The (11-20) surface plane of Cu3Sr in R-3m (6.2 Å film) was studied in vdW-DF-cx, where its calculated band gap equals 0.00 eV.
Within r²SCAN, the (110) surface plane of CoMn3 in Fm-3m (4.0 Å film) is found to have a ⟨dNN⟩ of 2.521 Å, an extent of the slab's atomic coordinates along the surface normal of 2.909 Å and a shortest nearest-neighbor distance of 2.495 Å.
Within DFT-LDA, the (110) surface plane of ordered Sr2.5Ca0.5Zn2 in P4/mmm (5.4 Å film) (remark: doubtful) is found to have a DOS near EF (about ±0.2 eV) of 0.649 states/eV per atom.
Within r²SCAN+rVV10, Pb substituting for Si (site 4 of 6) in Sn2Ge2Si3 in Cm (1 in 18) (remark: doubtful: it includes the strain energy of another functional's geometry) is found to have a ΔE_sub of 0.42 eV.
Within r²SCAN, Va_P[0] (next to 3 Cu) in CuNiSr2P2 in P-6m2 (24-atom cell) is found to have an average outward movement of the atoms coordinating the defect site of 0.315 Å and a largest host-atom relaxation distance of 0.315 Å.
Cd_Zn[0] (site 2 of 2) in Zn2CdBeS4 in R3m (32-atom cell, from the pure elements) was studied in HSE (remark: doubtful: it includes the strain energy of another functional's geometry), where its energy of formation equals 0.73 eV.
Within r²SCAN, FeBaS2O8 in P-3 is found to have a maximum local spin moment of 3.593 Bohr magnetons.
Within SevenNet-l3i5 (machine-learned potential), Se_Pb[0] (next to 4 S and 2 Se) in ordered PbS0.75Se0.25 in Fmm2 (32-atom cell, from the pure elements) is found to have an energy of formation of 2.12 eV.
Within SevenNet-l3i5 (machine-learned potential), δ-platinum dibismuthide is found to have a modulus of rigidity (Hill average) of 14.47 GPa, a Young's modulus (Voigt–Reuss–Hill average) of 40.98 GPa, a Poisson's ratio (Voigt–Reuss–Hill average) of 0.416, an isotropic aggregate VP of 2.857 km s⁻¹, a polycrystalline transverse sound velocity of 1.083 km s⁻¹ and a Debye characteristic temperature from elastic data of 121.2 K. As measured, PtBi2 (cubic beta phase, Pa-3) has a Debye temperature of 199 K (single crystal, calorimetric, relaxation calorimetry).
Within mBEEF, AlPt4Sc2Si in Amm2 (remark: doubtful: it includes the strain energy of another functional's geometry) is found to have a formation energy from the elements of -1.26 eV atom⁻¹.
Within SG4, the (110) surface plane of Ag4Pt5 in I4/mmm (12.0 Å film) is found to have a DOS near EF (about ±0.2 eV) of 0.882 states/eV per atom.
Br_F in FeKFCl2 in P4/mmm (1 in 6) was studied in r²SCAN, where its unit-cell edge length a equals 5.040 Å, its lattice constant c equals 4.129 Å, its mean dopant–neighbour distance over the 2 closest atoms equals 2.444 Å and its per-atom volume change ΔV/V0 equals 4.466 %.
Within GGA-PBEsol, Pd_Ge in GeS2 (germanium disulfide) in I-42d (1 in 10) is found to have a net spin magnetisation per cell of 2 Bohr magnetons and a maximum local spin moment of 0.442 Bohr magnetons.
Within r²SCAN, Va_Mg[0] in Ni3Mg2B in R-3m (24-atom cell, from the pure elements) is found to have an energy of formation of 1.59 eV.
Within r²SCAN, I_S (site 1 of 2) in GaPO2S2 in P1 (1 in 12) is found to have a net spin magnetisation per cell of 1 Bohr magnetons and a maximum local spin moment of 0.132 Bohr magnetons.
Within HSE12s, a 2D slab of BiSbSeTe2 is found to have a calculated maximum gap around the Fermi energy of 1.119 eV and a calculated energy gap between occupied and unoccupied states of 1.119 eV.